First-principles data

compound	symmetry	system	lab value	method	remark	result
Hf3Al	Pmmn	-	-	MACE-MPA-0 (machine-learned potential)	-	formation energy -0.21 eV/atom
AlGaN2	P3m1	(3+3) SL	-	r2SCAN	-	density 4.740 g/cm³; mean distance to the nearest neighbour 1.909 Å; lattice constant a 3.137 Å; lattice constant c 15.38 Å; mean distance from Ga to its 4 nearest neighbours 1.938 Å; mean distance from Al to its 4 nearest neighbours 1.905 Å
PdAg4	Immm	-	-	EAM (force field)	-	volume 16.5 Å³/atom
Pd2AlGa	P4/mmm	(3+3) SL	-	HSE06	-	calculated band gap 0.00 eV
CdZn5Se3S3	R3	1 + 1 superlattice	-	Stillinger-Weber (force field)	-	bulk modulus 84 GPa
SrCaO2	R-3m	(2+2) SL	-	PBEsol	-	elastic Debye temperature 521.8 K
CoPdPt6Si2Ge2	P1	(2+2) SL	-	r2SCAN	doubtful: it includes the strain energy of another functional's geometry	formation energy -0.45 eV/atom
Pd2Ga3	P-3m1	-	-	PBEsol	-	volume 16.1 Å³/atom
CoSnPb	P4/nbm	2 + 2 superlattice	-	r2SCAN	-	formation energy 0.27 eV/atom
VZnAlGa	Pmm2	(4+4) SL	-	vdW-DF	-	calculated band gap 0.00 eV
TaNb2WGa2	P4mm	(1+1) SL	-	PBEsol+DMFT	-	largest lasting moment of a d shell in the paramagnet 0.103 μB; largest instantaneous moment of a d shell 1.726 μB; mass enhancement of the quasiparticles 1.056
TiPtCuAu	I-4m2	-	-	SevenNet-l3i5 (machine-learned potential)	-	elastic constant C44 42.90 GPa; highest zone-centre vibration of the computed cell 174.5 cm⁻¹; Poisson's ratio (Hill average) 0.406
Mg2PdCu3	R-3m	-	-	r²SCAN+rVV10	-	density of states within about 0.4 eV of the Fermi level 0.320 states/eV per atom
Rb2CuP	Cmcm	-	-	M08-HX	-	calculated band gap 3.35 eV
CoNiFeCu	Pmn2_1	(2+2) SL	-	PET-OMat-S (machine-learned potential)	-	formation energy 0.07 eV/atom
mohite (Cu2SnS3)	-	-	a = 6.653, b = 11.537, c = 6.665 Å (single crystal, single-crystal X-ray diffraction, on the paper's own axes), density = 4.708 g/cm³ (monoclinic, X-ray density)	PBEsol	-	lattice constant a 6.595 Å; lattice constant b 11.42 Å; lattice constant c 6.619 Å; density 4.840 g/cm³; mean distance to the nearest neighbour 2.295 Å; β of the conventional cell 109.7 °
InAl2NAs2	P3m1	-	-	PBEsol	-	volume 20.1 Å³/atom
RuInSn	P4/nbm	(2+2) SL	-	MACE-MPA-0 (machine-learned potential)	-	bulk modulus 97 GPa
Fe3Ge	Pm-3n	-	-	r2SCAN	-	formation energy -0.07 eV/atom
SrCaAg2P2	P-3m1	-	-	PET-OMAD-S (machine-learned potential)	-	formation energy -0.79 eV/atom
AgScS2	I-42d	-	-	MACE-MPA-0 (machine-learned potential)	-	elastic constant C44 14.17 GPa; highest zone-centre vibration of the computed cell 319.9 cm⁻¹; Poisson's ratio (Hill average) 0.425
cubic TiS2	-	-	TiS2 (A (low-temperature solid), P-3m1): formation enthalpy = -407.1 kJ/mol (298 K)	PBEsol	-	formation energy -1.36 eV/atom
BaSrMg2O8	C2	(2+2) SL	-	TASK	-	calculated band gap 3.89 eV
cassiterite (SnO2)	-	-	volume = 11.92 Å³/atom (diffraction)	rigid-ion Morse (force field)	-	volume 12.0 Å³/atom
Ta5Nb5Mn2	Pmmm	1 + 1 superlattice	-	PBEsol	-	volume 16.4 Å³/atom
Sc4As2BiSb	R-3m	1 + 1 superlattice	-	vdW-DF3-opt2	-	density of states within about 0.4 eV of the Fermi level 0.252 states/eV per atom
CaMgSbI	-	isolated sheet	-	r2SCAN	-	ionization potential 5.43 eV
NbS2H	-	isolated sheet, bilayer, parallel stacking, S over H	-	r²SCAN+rVV10	-	ionization potential 6.49 eV
Mn2FeIr2CoAlGa	Pmm2	1 + 1 superlattice	-	r2SCAN	doubtful: the cells may differ in a second way, such as a distortion that only some of them made, so their differences needn't come from the stated change	formation energy -0.43 eV/atom
Hf2CoPd	Amm2	-	-	PET-OMat-S (machine-learned potential)	-	volume 17.3 Å³/atom
Fe3Co2Ir2Cu	P4mm	1 + 1 superlattice	-	MS-B86bl	doubtful: it includes the strain energy of another functional's geometry	formation energy -0.06 eV/atom
HfTiAg2	P2_1/m	(4+4) SL	-	r2SCAN	-	mean distance from Ti to its 12 nearest neighbours 2.969 Å; mean distance from Hf to its 12 nearest neighbours 3.056 Å